Simulation summary

| compound | symmetry | system | theory | remark | result | lab value |
|---|---|---|---|---|---|---|
| Ti3Si5O16 | P1 | - | r2SCANh | - | cell volume per atom 11.7 Å³/atom | - |
| (010) orthorhombic Zr-Rh-Pd compound ZrRh2Pd2 surface | #65 | - | r2SCAN meta-GGA | - | E_surf 1.46 J m⁻² | - |
| (001) tetragonal AgIn2SbTe2 surface | #119 | atoms: as cut | r2SCAN+rVV10 | - | VBM depth below vacuum (semi-local functional) 3.87 eV; E_vac − E_CBM (semilocal DFT) 3.63 eV | - |
| InAlN2 | Pmc21 | - | r2SCANh | - | cell volume per atom 12.7 Å³/atom | - |
| orthorhombic MnInO4F2 | #67 | - | r2SCAN+rVV10 | - | cell volume per atom 20.7 Å³/atom | - |
| monoclinic cobalt oxide (Co3O4) | #12 | - | r2SCAN+U+rVV10 | - | cell volume per atom 10.3 Å³/atom | Co3O4 (Fd-3m): volume 9.43 Å³/atom (296 K, diffraction) |
| rhombohedral Ge3SiTe4 | #166 | - | r2SCAN+rVV10 | - | E_form -0.03 eV per atom | - |
| cubic Mg2Hg2OF6 | #227 | Li_{Mg} | r2SCAN, against HSE06's band edges | - | acceptor charge transition level referenced to the VBM 1.09 eV; depth of the deepest CTL from the closest band edge 1.09 eV | - |
| Cs2NaTaTe4 | I-42m | - | r2SCAN+rVV10 | with most of the surface rearranged | elongation of the Wulff polyhedron 1.12; flatness of the crystal's equilibrium form 1; Wulff area ratio A_{hkl}/A_total for the dominant form 52 %; area-averaged γ of the equilibrium crystal shape (ECS) 0.24 J m⁻²; 5 nm particle formation energy -0.846 eV per atom; sphericity Ψ of the equilibrium particle shape 0.93 | - |
| orthorhombic gallium iridium oxide (GaIrO4) | #65 | - | r2SCAN meta-GGA | - | shear modulus 109 GPa; Young modulus 283 GPa | - |
| LiGdOSe | P4/nmm | - | PBEsol ΔSCF, scaled to measurement | - | estimated E_abs (Ce³⁺, lowest 4f→5d) 2.89 eV | - |
| K3HgInTeS3 | P21/c | Te vacancy | r2SCAN, against HSE06's band edges | - | donor ionization energy ΔED from the conduction band edge 1.68 eV; depth of the deepest CTL from the closest band edge 0.70 eV | - |
| triclinic lanthanum thorium germanide (La5Th3Ge6) | #1 | (11-1) face | r2SCAN meta-GGA | - | E_surf 1.02 J m⁻² | - |
| CuInSe2 | P3m1 | - | r2SCAN+rVV10 | - | shear modulus 10 GPa; Young modulus 30 GPa | CuInSe2 (I-42d): shear modulus 21.81 GPa (polycrystal, 295 K, from pulse-echo speeds of sound); CuInSe2 (chalcopyrite, I-42d): Young's modulus 68.8 GPa (ultrasound) |
| ScSiTe3 | R-3 | - | r2SCAN+rVV10 | - | density 4.96 g/cc; energy above the lowest-energy combination of other phases -47 meV per atom; E_coh per atom 4.11 eV per atom | - |
| rhombohedral zinc indium oxide (ZnIn15O24) | #148 | - | HSE06 hybrid DFT | - | calculated band-gap energy 0.59 eV | - |
| triclinic (CO2)(TeF6) | #2 | (201) face | r2SCAN+rVV10 | - | E_surf 0.10 J m⁻² | - |
| (101) kesterite Ag2ZnSiSe4 surface | - | - | r2SCAN+rVV10 | - | E_surf 0.46 J m⁻² | - |
| rhombohedral nickel aluminum oxide (NiAlO2) | #166 | - | DFT-LDA | - | net magnetic moment μ 0.00 Bohr magnetons per atom | - |
| cubic Ba2MgPoO6 | #225 | - | HSE06 hybrid DFT | - | calculated band-gap energy 2.02 eV | - |
| orthorhombic aluminum molybdenum oxide (Al2Mo3O12) | #60 | - | r2SCAN meta-GGA | - | E_form -2.46 eV per atom | - |
| monoclinic (NH4)2Cd4ClF9 | #11 | - | r2SCAN meta-GGA | - | shear modulus 15 GPa; Young modulus 43 GPa | - |
| Co2B | I4/mcm | (001) surface | r2SCAN meta-GGA | - | WF 5.15 eV | - |
| tetragonal manganese tin germanide (Mn4SnGe) | #129 | - | r2SCAN meta-GGA | - | max. atomic moment 3.59 Bohr magnetons; net magnetization 0.00 T; spin polarization ratio at the Fermi energy (absolute value) 0.00 % | - |